Calculated properties

[PET-MAD-S 1.6 (machine-learned potential)] Sn2SSe (space group P4/nmm): volume = 27 Å³ per atom
[PBE+U] Gd3YV4O16 (space group C222): volume = 14 Å³ per atom
[SevenNet-0 (machine-learned potential)] monoclinic MgTiO3 (space group C2/m): volume = 12 Å³ per atom [experiment: MgTiO3 (R-3): volume 10.25 Å³/atom (diffraction)]
[PBE+D3] rhombohedral Sb (space group R-3m), +1.2% biaxial strain in the (0001) plane: volume = 32 Å³ per atom [experiment: unstrained Sb (R-3m): volume 29.99 Å³/atom (78 K, diffraction)]
[DFT (PBE)] monoclinic TaWTiN3 (space group Cm), -0.5% uniaxial strain along [010]: volume = 10 Å³ per atom
[r2SCAN meta-GGA] Ge5C7 (space group Cm), at 2 GPa: volume = 12 Å³ per atom
[DFT (PBEsol)] cubic WCo2Al (space group Fm-3m), spins ferromagnetic: volume = 12 Å³ per atom
[DFT (PBE)] monoclinic GeCTe4 (space group C2), at 2 GPa: volume = 28 Å³ per atom
[r2SCAN meta-GGA] rock-salt RbI (space group Fm-3m): volume = 51 Å³ per atom [experiment: volume 49.47 Å³/atom (diffraction)]
[rev-vdW-DF2] hexagonal Pt2Si (space group P63/mmc), at 16 GPa: volume = 14 Å³ per atom [experiment: Pt2Si (I4/mmm) at ambient pressure: volume 15.49 Å³/atom (diffraction)]
[GFN1-xTB (tight binding)] InGa3N4 (space group P-4m2), -1.2% biaxial strain in the (001) plane: volume = 14 Å³ per atom
[PBE+U] monoclinic LuRe2FeO8 (space group P2/c): volume = 12 Å³ per atom
[DFT (PBEsol)] GeSi5 (space group C2/m), -1% uniaxial strain along [010]: volume = 20 Å³ per atom
[MS2] Hg3SeTe2 (space group P3m1): volume = 33 Å³ per atom
[PET-MAD-S 1.6+D3(BJ) (machine-learned potential)] orthorhombic Ta2O5 (space group Cmmm), +0.8% uniaxial strain along [100]: volume = 14 Å³ per atom [experiment: unstrained Ta2O5 (Pmmm): volume 12.73 Å³/atom (diffraction)]
[DFT-LDA] trigonal TiSn2S2Se4 (space group P3m1), +2% uniaxial strain along [11-20]: volume = 22 Å³ per atom
[PET-OMat-S+D3(BJ) (machine-learned potential)] triclinic SnSeS (space group P1), +0.5% biaxial strain in the (001) plane: volume = 24 Å³ per atom
[r2SCAN meta-GGA] orthorhombic Al4AsSb3 (space group Cmmm): volume = 21 Å³ per atom
[AM05] trigonal InGaN2 (space group P3m1), -1.2% uniaxial strain along [0001]: volume = 13 Å³ per atom
[DFT (PBE)] monoclinic Mg2InVO6 (space group Cc), +1% biaxial strain in the (001) plane: volume = 12 Å³ per atom
[DFT (PBEsol)] monoclinic Sc2InBiO6 (space group Cm): volume = 13 Å³ per atom
[DFT (PBE)] fluorite-type CoSi2 (space group Fm-3m), +2.4% biaxial strain in the (001) plane: volume = 13 Å³ per atom [experiment: unstrained CoSi2 (Fm-3m): volume 12.87 Å³/atom (diffraction)]
[r2SCAN meta-GGA] LiAg2 (space group P6/mmm): volume = 18 Å³ per atom
[PET-OMat-S (machine-learned potential)] KCo2SbAs (space group I4mm), -1.5% uniaxial strain along [001]: volume = 21 Å³ per atom